Calculated properties

compound; symmetry; case; method; remark; result; measured
C4 Ga4 Ge1; P63mc; -; the study of doping limits (r2SCAN, against HSE06's band edges); -; "n-type doping limit below the conduction-band bottom 1.25 eV; p-type doping limit above the valence-band top 0.08 eV"; -
Nb3Mo3Al2; R32; (21-31) surface; r²SCAN; -; surface energy 2.53 J/m²; -
DyCuIn; F-43m; (110) surface, slab: large; the study of adsorption in BEEF-vdW (on RPBE's structures); -; "spread of the adsorption energy of Cl over BEEF-vdW's ensemble 0.18 eV; spread of the adsorption energy of OH over BEEF-vdW's ensemble 0.27 eV; spread of the adsorption energy of Cl less that of OH over BEEF-vdW's ensemble 0.13 eV"; -
ilmenite-type CuVO3; R-3; -; r2SCAN+rVV10; -; bulk modulus 178 GPa; -
Al1 Mg4 Sc3; P4mm; -; r²SCAN; -; net moment 0.01 μB per atom; -
Ca3SiO; Pnma; -; HSE; -; theoretical least direct gap 0.57 eV; band gap 0.87 eV (powder, diffuse reflectance)
K4 O4 Re1; C2/m; -; r²SCAN; -; net moment 0.00 μB per atom; -
C2 Mo5; C2/c; -; r²SCAN; -; volume 12.9 Å³ per atom; -
Al1 Fe7; P4/mmm; -; r²SCAN; -; "density 7.16 g/cm³; cohesive energy 4.57 eV/atom; states at Fermi level 0.525 per eV per atom"; -
O28 Si1 Sn3 Ti4 Y8; P2/m; -; r2SCANh; -; energy of formation -3.33 eV per atom; -
As3 Be2 Ge2 P1; C2; Sb atom occupying a Be lattice site (Sb_Be); a hydrogen-like model (on r2SCAN's band mass); a hydrogen-like estimate; defect's donor level by HSE06, below the conduction-band bottom 0.04 eV; -
Gd2 Hg1 O4; C2/m; -; r2SCAN+rVV10; -; theoretical band gap 2.67 eV; -